[r2SCAN meta-GGA] Ta12O11 (P4/mmm): atomic volume = 12.8 Å3/atom
[r2SCAN meta-GGA] SrBi₂Se₄ (R3̄m, no. 166), NSP calculation: formation enthalpy = -0.95 eV/atom
[r2SCAN meta-GGA] Al₂WN₄ (Pc, no. 7): atomic volume = 13.0 Å3/atom
[r²SCAN+U] pseudobrookite Fe₂TiO₅: atomic volume = 11.5 Å3/atom [expt.: volume = 11.32 Å³/atom (diffraction)]
[r2SCAN meta-GGA] MnFe2IrB2 (I41md) (remark: the magnetic order is undecided): highest magnetic moment on any atom = 2.89 μ_B, μ0M = 1.64 T, Fermi-level spin polarization magnitude = 34 %, energetic preference for ferromagnetism over the lowest-lying alternative ordering = 1 meV per magnetic atom
[r2SCAN meta-GGA] GdIrO₃ (Pnma, no. 62): theoretical band gap = 1.47 eV
[HSE06 hybrid DFT] Ca₂PbTe₃ (P4/nmm, no. 129): theoretical band gap = 1.67 eV
[r2SCAN meta-GGA] MnFe₂O₄ (R3̄, no. 148): G = 22 GPa, elastic modulus (E) = 63 GPa